Computed values

crystal & space group & system & expt. & theory & remark & result \\
\hline
CoIrNiSi6 & P3m1 & - & - & OFR2 & - & D(E) averaged from about 0.2 eV below to about 0.2 eV above E$_F$ 0.243 states/eV per atom \\
ZnInGaSe$_3$Te & P1 & ordered, space group P1, 67% unlike pairs & - & r2SCAN & - & hole effective mass m$_h$* harmonically averaged over directions 0.362 m_0; energy per atom referenced to the P1-ordered phase with 100% unlike pairs 6.356 meV atom⁻¹ \\
ordered PtGe$_{0.5}$Sn$_{0.5}$ & Amm2 & - & - & PBEsol & - & atomic volume 18.6 Å³/atom \\
ordered BeGeP$_{0.5}$Sb$_{0.5}$As & Pm & ordered, space group P1, 50% unlike pairs & - & N12-SX & doubtful: it includes the strain energy of another functional's geometry & ΔE relative to the C2 configuration 65.35 meV atom⁻¹ \\
HfMnIr$_2$Co$_2$Ga$_2$ & P-4m2 & - & - & PET-OMat-S (machine-learned potential) & - & C$_{44}$ 101.6 GPa; Poisson's ratio (Voigt–Reuss–Hill average) 0.348; polycrystalline longitudinal sound velocity 4.591 km s⁻¹; S-wave velocity of the polycrystalline material 2.216 km s⁻¹; Debye temperature from elastic constants 307.5 K \\
LuLi6Se8 & Fm-3m & - & - & HSE06 & - & E$_f$ -0.60 eV/atom \\
NaCuI$_6$ & P-1 & - & - & PBEsol & - & lowest ω$_{opt}$(Γ) (< 0 if imaginary) 15.75 cm^-1 \\
Pd2Si & P-62m & -3% biaxial strain in the (11-20) plane & unstrained Pd2Si (P-62m): band gap 0 eV (a metal, no gap) & LDA & - & calculated bandgap energy 0.00 eV \\
CrFe$_3$Te$_4$ & P-43m & biaxially strained by -3% in the (001) plane & - & r2SCAN & - & magnetization M 1.37 Bohr magnetons per atom \\
Ta$_2$Ru$_4$NiPt & P4/mmm & - & - & SevenNet-0 (machine-learned potential) & - & atomic volume 14.7 Å³/atom \\
Hf$_2$N$_2$O & C2/m & biaxially strained by +2% in the (001) plane, cell otherwise fixed & - & HSE06@PBE & - & calculated bandgap energy 3.25 eV \\
HfRh$_4$Zn$_2$Si & P4/mmm & - & - & MACE-MPA-0 (machine-learned potential) & - & E$_f$ -0.78 eV/atom \\
Fe$_5$GaAl$_2$ & P4/mmm & - & - & PET-OMat-S (machine-learned potential) & - & VRH shear modulus G 59.73 GPa; Young's modulus E in the Hill approximation 146.3 GPa; maximum zone-centre phonon frequency ω$_{max}$ of the modelled cell 381.0 cm^-1; ΔE relative to the I4/mmm configuration 1.463 meV atom⁻¹; Poisson's ratio (Voigt–Reuss–Hill average) 0.225 \\
Cd$_4$ScAlO$_7$ & P6$_3$/mmc & lattice fixed to that of Zn$_4$ScAlO$_7$ & - & LDA & - & calculated bandgap energy 0.66 eV \\
ordered SiS$_{1.5}$Se$_{0.5}$ & Fmm2 & at a pressure of 12 GPa & - & r2SCAN+D3(BJ) & - & cell parameter a 5.798 Å; lattice constant b 9.191 Å; lattice parameter c 6.935 Å; mass density 4.157 g/cm^3; average nearest-neighbour interatomic distance 2.288 Å; ⟨d$_{NN}$⟩ (Si site, 10-fold coordination) 2.646 Å \\
Ta$_3$Ir$_2$ & P4/mmm & - & - & PBEsol & - & E$_f$ -0.43 eV/atom \\
211 MAX phase Nb$_2$AlC & - & - & shear modulus 117 GPa, Young's modulus 286 GPa & SevenNet-0 (machine-learned potential) & - & VRH shear modulus G 48.97 GPa; Young's modulus E in the Hill approximation 133.2 GPa; C$_{11}$ 212.5 GPa; C$_{12}$ 123.1 GPa; C$_{13}$ 126.3 GPa; C$_{33}$ 249.6 GPa \\
Li$_3$SbSSe$_3$ & R3m & - & - & LDA & - & hole effective mass m$_h$* harmonically averaged over directions 1.343 m_0 \\
Pb$_3$SnCd$_2$Te$_6$ & P-3m1 & - & - & HSE06 & - & calculated minimum direct energy gap 0.758 eV \\
Ni8PdAu3 & P-6m2 & - & - & PET-OMat-S (machine-learned potential) & - & lowest ω$_{opt}$(Γ) (< 0 if imaginary) -67.87 cm^-1 \\
Cd6Zn2Se5Te3 & P3m1 & +0.75% shear strain between [0001] and [1-100] & - & HSE06 & - & calculated minimum direct energy gap 0.920 eV; strain energy per atom -0.404 meV atom⁻¹; shear stress 0.108 GPa \\
FeCoRuGe & P3m1 & ordered, space group P3m1, 67% unlike pairs & FeCoRuGe (F-43m): saturation moment per atom 1.25 μB (5 K, isothermal magnetisation) & HISS & - & magnetization M 1.25 Bohr magnetons per atom \\
Pt$_3$Al & Pmmn & - & Pt3Al (P4/mbm): formation enthalpy -280 kJ/mol, or -0.7255 eV/atom (quoted from the de Boer 1988 and Pretorius 1991 compilations) & SevenNet-0 (machine-learned potential) & - & E$_f$ -0.67 eV/atom \\
HfZr3O8 & P422 & - & - & r2SCAN+SOC & - & atomic volume 11.1 Å³/atom \\
MoSi$_3$C$_4$ & Amm2 & at a pressure of 6 GPa & - & r2SCAN & - & D(E) averaged from about 0.2 eV below to about 0.2 eV above E$_F$ 0.235 states/eV per atom \\
MgAl$_2$Se$_4$ & Aem2 & - & - & TPSS & - & hole effective mass m$_h$* harmonically averaged over directions 1.248 m_0 \\
ordered HfIn$_{0.8}$Al$_{0.2}$ & P4/mmm & - & - & r2SCAN & - & atomic volume 20.8 Å³/atom \\
TiSiGe & Amm2 & biaxially strained by +0.75% in the (010) plane & - & HSE06 & - & D(E) averaged from about 0.2 eV below to about 0.2 eV above E$_F$ 0.173 states/eV per atom \\
Ti3VC2P2 & P-3m1 & +2.4% uniaxial strain along [0001] & - & PBEsol+DMFT & - & largest persistent d-electron local moment in the paramagnet 0.178 Bohr magnetons; largest instantaneous d-electron local moment 1.787 Bohr magnetons; quasiparticle mass renormalisation 1.123 \\
VTaO4 & P2/c & - & - & PBEsol & without LO-TO splitting & highest-frequency Γ mode without LO–TO splitting 751 cm^-1 \\
Cd$_{3}$Fe$_{8}$Dy & R3m, no. 160 & - & - & PBE & - & E$_f$ 0.13 eV/atom \\
Ni$_2$Cu$_2$Al$_3$ & I4mm & biaxially strained by +1.2% in the (001) plane & - & r2SCAN & - & strain component in the direction normal to (001) -1.697 % \\